Measurements on HgTe (F-43m) find a band gap of 0 eV (a semimetal, at an unstated temperature).
Task: estimate the PBE0@PBE result for HgTe [P3221].
Answer: calculated band gap 1.24 eV

Experimentally, Si3N4 (Fd-3m) has a band gap of 4.85 eV (powder, soft X-ray emission and absorption).
Q: What does HSE06 give for β-Si3N4 [P63/m] (started as P63)?
A: The calculated smallest direct gap is 6.004 eV.

When unstrained ZnV2O6 (C2/m) is measured, the smallest direct gap is 2.6 eV (powder, diffuse reflectance).
Task: estimate the r2SCAN result for ZnV2O6 [C2] (+1.6% biaxial strain in the (001) plane) (remark: doubtful: this method may have relaxed the cell to another structure than the given one).
Answer: calculated smallest direct gap 2.779 eV

Q: What does r2SCAN+D3(BJ) give for Ga2SeS [P63mc]?
A: The mean electron effective mass is 0.47 m_e.

Task: estimate the HSE06 result for Ba2 Mn1 Mo1 O6 [Fm-3m].
Answer: calculated band gap 0.49 eV

Task: estimate the AM05 result for cubic perovskite BaNbO3 [Pm-3m] (-3% equibiaxial strain in (001)).
Answer: density of states within about 0.2 eV of the Fermi level 0.230 states/eV per atom

Q: What does r2SCAN give for N8 Si3 Zr3 [Pm]?
A: The calculated band gap is 2.27 eV.

Q: What does PW91+U give for a 2D form of nickel difluoride (remark: without LO-TO splitting)?
A: The highest zone-center phonon frequency is 437 cm-1.

Task: estimate the HSE06@PBE result for AsSbSeTe2 [Cm] (remark: doubtful: the gap is so narrow that the bands may be crossed or inverted).
Answer: calculated smallest direct gap 0.114 eV

When As3 Ga4 P1 (alloy, F-43m) is measured, the band gap is 1.72 eV (film, photoluminescence).
Task: estimate the PBEsol+D3 result for As3 Ga4 P1 [Amm2].
Answer: calculated band gap 0.76 eV

Q: What does revTPSS give for Sn4Si3C [Pm]?
A: The density of states within about 0.2 eV of the Fermi level is 0.302 states/eV per atom.

Task: estimate the PBE+D3(BJ) result for As1 Cl1 Mg2 [P3m1] (+1.2% equibiaxial strain in (0001)) (remark: without LO-TO splitting).
Answer: highest zone-center phonon frequency 351 cm-1

As measured, unstrained Cu2O (Pn-3m) has a volume of 12.96 Å³/atom (diffraction).
Task: estimate the optB88-vdW result for cuprite (dicopper oxide) (+2.4% equibiaxial strain in (111)).
Answer: volume 13.2 Å³/atom

Q: What does r2SCAN give for Pb2SnTiO6 [Amm2]?
A: The mean electron effective mass is 0.37 m_e.

Q: What does PET-OMat-S (machine-learned potential) give for Co2 Fe5 Pd1 Pt2 [P4/mmm]?
A: The formation energy is -0.11 eV/atom.

Task: estimate the GFN1-xTB (tight binding) result for Mo2 S1 Se3 [P3m1] (under uniaxial strain of +3.6% in the [0001] direction, other dimensions fixed) (remark: doubtful: it relaxed to a cell whose proportions differ from the given one's by over 8%).
Answer: hole mass (harmonic mean over directions) 1.712 m_e, energy relative to the unstrained cell 4.724 meV/atom and uniaxial stress, positive in tension 1.881 GPa

Q: What does PET-OMat-S (machine-learned potential) give for Ga1 In1 O5 Zn2 [P63/mmc] (+3% (0001) biaxial strain, out-of-plane dimension fixed)?
A: The energy relative to the unstrained cell is 20.82 meV/atom and the mean in-plane stress, positive in tension is 8.414 GPa.

Q: What does PBEsol give for CrAlF5 [Immm]?
A: The net magnetic moment is 0.57 μB/atom.

Q: What does PBE give for Na2InClBr2 [P3m1]?
A: The density is 3.377 g/cm³, the mean distance to the nearest neighbour is 3.011 Å, the lattice constant a is 4.300 Å, the lattice constant c is 10.93 Å and the mean distance from the In site to its 6 nearest neighbours is 3.262 Å.

Task: estimate the PBE result for Co1 In1 Ni21 Si6 [F-43m].
Answer: volume 11.9 Å³/atom

As measured, Ni3Fe (Pm-3m) has a volume of 11.14 Å³/atom (diffraction).
Q: What does EAM (force field) give for Ni3Fe [Pmmn]?
A: The volume is 10.5 Å³/atom.

In experiments on Fe1 Pt1 (P4/mmm), the formation enthalpy is -45.9 kJ/mol, or -0.238 eV per atom (give or take 0.02).
Task: estimate the PBEsol result for Fe1 Pt1 [R-3m].
Answer: formation energy -0.10 eV/atom

Q: What does r2SCAN give for Ge1 Si1 [C2/c] (0.5 GPa)?
A: The longest distance from Si to its first shell of neighbours is 2.397 Å and the change in volume is -0.582 %.

Q: What does r2SCAN give for Cd1 La1 Li1 Sb2 [Pmmm]?
A: The bulk modulus is 50 GPa.